Computed values

c-BN / vdW-DF-cx / single-crystal elastic constant C33 776 GPa / single-crystal elastic constant C44 447 GPa / single-crystal elastic constant C66 447 GPa [measured: C44 = 480 GPa (cubic)]
rocksalt EuSe / r²SCANh / G_iso 32.8 GPa / polycrystalline elastic modulus E 79.4 GPa / polycrystalline Poisson's ratio ν 0.209 / single-crystal elastic constant C11 114 GPa / single-crystal elastic constant C12 11.1 GPa / single-crystal elastic constant C13 11.1 GPa [measured: C11 = 116 GPa (cubic, 77 K), C12 = 12 GPa (cubic, 77 K)]
potassium tin sulfide (K2Sn2S5) (space group C2/c) / optB86b-vdW / V/N 26 Å³/atom
antifluorite Rb2O / RPBE / formation energy per atom -0.8 eV per atom [measured: formation enthalpy = -339 kJ/mol, or -1.171 eV/atom (298 K, Kubaschewski thermochemical tables)]
zinc-blende GaAs (space group F-43m) / r²SCAN+D3 / G_iso 48.5 GPa / polycrystalline elastic modulus E 120 GPa / polycrystalline Poisson's ratio ν 0.235 / single-crystal elastic constant C11 120 GPa / single-crystal elastic constant C12 52.7 GPa / single-crystal elastic constant C13 52.7 GPa [measured: shear modulus = 48.8 GPa (zincblende, isotropic polycrystal average), Young's modulus = 116 GPa, Poisson's ratio = 0.24, C11 = 119.04 GPa (zincblende, single crystal, 298 K, adiabatic), C12 = 53.8 GPa (cubic, single crystal)]
mullite-type Bi2Fe4O9 / rev-vdW-DF2 / V/N 13 Å³/atom [measured: volume = 13.34 Å³/atom (diffraction)]
Ti-Fe compound TiFe (space group Pm-3m) / revPBE+D3 / V/N 12 Å³/atom [measured: volume = 13.18 Å³/atom (diffraction)]
dolomite CaMg(CO3)2 (space group R-3) / HSE06+D3 / formation energy per atom -2.3 eV per atom [measured: formation enthalpy = -2326.3 kJ/mol, or -2.411 eV/atom (dolomite, 298 K)]
KOH (space group P21/c) / BLYP / theoretical smallest direct gap 3.57 eV
barium titanium oxide (BaTi5O11) (space group P21/c) / BLYP / formation energy per atom -3.2 eV per atom
HfRh3 (space group Pm-3m) / RPBE / V/N 16 Å³/atom [measured: volume = 14.96 Å³/atom (diffraction)]
perovskite BaZrS3 (space group Pnma), on the r2SCAN+D4 structure / r2SCAN / ε∞ 8.25
Fe2B2O5 (space group P-1) / revTPSS / local spin moment on Fe 3.33 Bohr magnetons
rutile GeO2 (space group P42/mnm) / r2SCAN / G_iso 149 GPa / polycrystalline elastic modulus E 373 GPa / polycrystalline Poisson's ratio ν 0.253 / single-crystal elastic constant C11 328 GPa / single-crystal elastic constant C12 186 GPa / single-crystal elastic constant C13 179 GPa [measured: shear modulus = 150.8 GPa (rutile structure, 298 K, isotropic average), Young's modulus = 378 GPa (tetragonal), Poisson's ratio = 0.26 (tetragonal, isotropic average), C11 = 337.2 GPa (single crystal, ultrasonics), C12 = 188.2 GPa (rutile structure, 298 K), C13 = 187.4 GPa (single crystal, ultrasonics)]
cubic SrF2 (space group Fm-3m) / revTPSS / V/N 16 Å³/atom [measured: volume = 15.54 Å³/atom (diffraction)]
K2Ce(PO4)2 (space group I41/amd) / PBE / V/N 17 Å³/atom [measured: volume = 15.86 Å³/atom (diffraction)]
body-centered cubic Rb / rVV10 / unit cell dimension a 5.470 Å [measured: a = 5.63 Å (bcc)]
Mn2SiO4 olivine / PBE+D3 (remark: D3 may have made this false) / V/N 11 Å³/atom [measured: volume = 11.62 Å³/atom (diffraction)]
alpha-CaSiN2 / r2SCAN / cohesive energy 5.51 eV per atom
chalcopyrite ZnGeAs2 / LDA / single-crystal elastic constant C33 112 GPa / single-crystal elastic constant C44 56.0 GPa / single-crystal elastic constant C66 55.4 GPa
B2 ZrCo (space group Pm-3m) / rev-vdW-DF2 (remark: in its own antiferromagnetic order) / net magnetic moment μ 0.0 μB/atom
Ru3Sn7 (space group Im-3m) / PET-MAD (a learned potential that was trained on r²SCAN), at its own relaxed structure and not DFT's / formation energy per atom -0.2 eV per atom
thallium copper tin sulfide (Tl2Cu2SnS4) (space group Ibam) / r²SCANh / formation energy per atom -0.4 eV per atom
gadolinium vanadium oxide (GdVO4) (space group I41/amd) / AM05 / unit cell dimension a 7.208 Å / lattice parameter c 6.297 Å [measured: a = 7.218, c = 6.356 Å (zircon, X-ray powder diffraction)]